{"compound": "intermetallic CrRhNi2", "space_group": "F222", "system": "(001)-plane biaxial strain: +2.4%", "method": "WC", "net moment [μB/atom]": 0.00}
{"compound": "intermetallic ScNi4Co", "space_group": "F-43m", "method": "PBEsol+SOC", "net moment [μB/atom]": 0.50}
{"compound": "intermetallic TaMnNiRh", "space_group": "I-4m2", "system": "+0.75% uniaxial deformation along [001]", "method": "DFT-PBEsol", "net moment [μB/atom]": 0.00}
{"compound": "intermetallic Mn2Pt", "space_group": "P-3m1", "system": "under 20 GPa pressure", "method": "DFT (LDA)", "net moment [μB/atom]": 1.80}
{"compound": "intermetallic NiFe", "space_group": "P42/mmc", "system": "starting symmetry: Pmmm", "method": "DFT-r2SCAN", "net moment [μB/atom]": 1.78, "observed": "NiFe (alloy, Fm-3m): saturation moment per atom = 1.64 μB (magnetic induction)"}
{"compound": "scandium titanium nickel oxide (ScTi2NiO6)", "space_group": "R3", "method": "MS0", "net moment [μB/atom]": 0.30}
{"compound": "intermetallic MnGa4", "space_group": "Im-3m", "system": "(110)-plane biaxial strain: +1%", "method": "DFT-HSE06", "remark": "not the ground state", "net moment [μB/atom]": 0.18}
{"compound": "intermetallic FePd4Au", "space_group": "Pmmm", "system": "ferromagnetic alignment", "method": "DFT-r2SCAN", "net moment [μB/atom]": 0.72}
{"compound": "intermetallic RuPt2AgCu4", "space_group": "R-3m", "system": "under biaxial strain of +1.5% in the (11-20) plane, other dimensions fixed", "method": "DFT-PBEsol", "net moment [μB/atom]": 0.25}
{"compound": "MnAl", "space_group": "P4/mmm", "system": "-2.25% uniaxial strain along [001]", "method": "DFT (LDA)", "net moment [μB/atom]": 1.00}
{"compound": "chromium palladium telluride (CrPd5Te)", "space_group": "P4/mmm", "system": "under 16 GPa pressure", "method": "DFT-PBEsol", "net moment [μB/atom]": 0.00}
{"compound": "ReO3-type FeF3", "space_group": "Pm-3m", "system": "↑↓↑↓ spin order", "method": "DFT-r2SCAN", "net moment [μB/atom]": 0.00}